- PdPtGe<sub>2</sub> (No. 31): MACE-MPA-0 (machine-learned potential) atomic volume 16.6 Å3/atom
- ZrNbCN (No. 99): DFT (r2SCAN) atomic volume 11.7 Å3/atom
- TaNbO<sub>4</sub> (No. 109): DFT (PBEsol) atomic volume 11.7 Å3/atom
- PdTe2 (P-3m1), -3% biaxial strain in the (0001) plane: DFT (r2SCAN) atomic volume 24.4 Å3/atom; vs measured: unstrained PdTe2 (P-3m1): volume = 23.90 Å³/atom (113 K, diffraction)
- SrLaNiO<sub>4</sub> (No. 63): PBE+U atomic volume 13.3 Å3/atom
- SnSi<sub>4</sub>C<sub>5</sub> (No. 44), +1% (001) biaxial strain: DFT (PBEsol) atomic volume 11.4 Å3/atom
- CdHgSe<sub>2</sub> (No. 31): Stillinger-Weber (force field) atomic volume 27.9 Å3/atom
- WP2 (C2/m): DFT (PBE) atomic volume 14.8 Å3/atom; vs measured: volume = 14.60 Å³/atom (diffraction)
- AlB3N4 (P-6m2), at 6 GPa: rev-vdW-DF2 atomic volume 9.5 Å3/atom
- orthorhombic tridymite (SiO<sub>2</sub>) (No. 20), +1.2% (001) biaxial strain: non-SCC DFTB (tight binding) atomic volume 14.2 Å3/atom; vs measured: unstrained SiO2 (C2221): volume = 15.08 Å³/atom (diffraction)
- Ag<sub>2</sub>PbGeS<sub>4</sub> (No. 82): DFT (PBEsol) atomic volume 24.3 Å3/atom
- YInSc5N7 (Cm), +1% biaxial strain in the (001) plane: DFT (PBEsol) atomic volume 12.0 Å3/atom
- CdSn<sub>3</sub>Te<sub>4</sub> (No. 215): DFT (r2SCAN) atomic volume 43.3 Å3/atom
- Hf2TiCrN4 (P2/m): DFT (r2SCAN) atomic volume 10.4 Å3/atom
- TaReS<sub>3</sub>Te (No. 156): rev-vdW-DF2 atomic volume 19.6 Å3/atom
- Y<sub>2</sub>GaAsN<sub>4</sub> (No. 156), under 3 GPa: DFT (PBE) atomic volume 15.3 Å3/atom